DFT results

When KO3Cl (P21/m) is measured, the volume is 17.05 Å³/atom (diffraction). Calculations on KO$_{3}$Cl phase II (space group R3m, #160) with SevenNet-0 (machine-learned potential) yield a volume of 17.9 Å³ per atom.

With r2SCAN+SOC, we obtain for the (11-20) surface of theta-TaN (space group P-6m2) (7.4 Å film) a density of states within about 0.2 eV of the Fermi level of 0.488 states/eV per atom.

With TPSS, we obtain for the (0 1 0) surface of Al$_{3}$P$_{2}$As (space group Imm2, #44) (17.6 Å film) an electron affinity of 4.53 eV.

Calculations on an As$_{P}$ center in Pd$_{5}$InP (space group P4/mmm, #123) (16.7% As) with r²SCAN yield a lattice constant a of 3.967 Å, a lattice constant c of 6.973 Å, a mean distance from the doped site to its 8 nearest neighbours of 2.483 Å and a change in volume per atom of 0.729 %.